First-principles data

Q: What does PBEsol give for TaCoSi [F-43m] (remark: doubtful)?
A: The hole effective mass (harmonic mean over directions) is 0.671 m0.

Q: What does PBEsol give for Sr2UCu2S5 [C2/m]?
A: The a-axis length is 12.90 angstrom, the unit-cell edge length b is 3.903 angstrom, the c-axis lattice parameter is 9.170 angstrom, the crystal density is 5.630 g/cc, the average distance from each atom to its closest neighbor is 2.456 angstrom and the conventional unit cell angle β is 116.5 degrees.

Task: estimate the PET-OMat-S (machine-learned potential) result for Ba3NiO4 [R-3c] (+1% biaxial strain parallel to (0001)).
Answer: energy relative to the unstrained structure 1.594 meV/atom and mean in-plane stress (negative in compression) 1.309 GPa

Q: What does r²SCAN give for La3YIn4 [P4/mmm] (+4.5% uniaxial strain parallel to [100])?
A: The cell volume per atom is 29.9 Å^3/atom.

Task: estimate the MACE-MPA-0+D3(BJ) (machine-learned potential) result for C8H10Se4 [P21].
Answer: enthalpy of formation 0.01 eV per atom

Task: estimate the r²SCAN result for TaRu5Si4 [P4/mmm].
Answer: cell volume per atom 13.0 Å^3/atom

Task: estimate the r²SCAN result for TiIrO4 [P-42_1m].
Answer: cell volume per atom 10.6 Å^3/atom

Q: What does PBEsol give for Ag2Pd3Sn [C2/m]?
A: The enthalpy of formation is -0.33 eV per atom.

Q: What does r²SCAN give for L12 PdCu3 [Pm-3m] (-1% uniaxial strain along [111])?
A: The cell volume per atom is 12.4 Å^3/atom.
Experiment gives unstrained PdCu3 (Pm-3m) a volume of 12.56 Å³/atom (diffraction).

Task: estimate the r²SCAN result for ZrIn3 [I4/mmm].
Answer: cell volume per atom 22.4 Å^3/atom

Task: estimate the PBEsol result for TmCuGe [P6_3mc].
Answer: density of states within about 0.2 eV of the Fermi energy 2.840 states/eV per atom, spin polarisation of the electronic states near the Fermi level -85.12 % and largest on-site spin moment 1.460 μ_B

Task: estimate the HSE06 result for Ag3Zn [Pm-3m].
Answer: density of states within about 0.2 eV of the Fermi energy 0.224 states/eV per atom and average vF 15.08 10⁵ m/s

Task: estimate the r2SCAN+D3(BJ) result for Ga2Al4P5As [P3m1].
Answer: enthalpy of formation -0.63 eV per atom

Q: What does r2SCAN+rVV10 give for CoPtNiSi3 [Pmm2] (-3.6% uniaxial strain parallel to [100])?
A: The density of states within about 0.2 eV of the Fermi energy is 0.517 states/eV per atom, the energy relative to the unstrained structure is 1.626 meV/atom and the stress along the uniaxial loading direction (positive for tension) is -0.468 GPa.

Q: What does GW (G₀W₀@HSE06) give for Cs4CdAs2 [R-3m]?
A: The calculated bandgap energy is 1.61 eV.

Q: What does MS0 give for MoPt [Pmma] (uniaxial ε_[100] = +1%, ε⊥ = 0)?
A: The density of states within about 0.2 eV of the Fermi energy is 0.612 states/eV per atom, the average vF is 4.178 10⁵ m/s, the energy relative to the unstrained structure is 2.773 meV/atom and the stress along the uniaxial loading direction (positive for tension) is 6.077 GPa.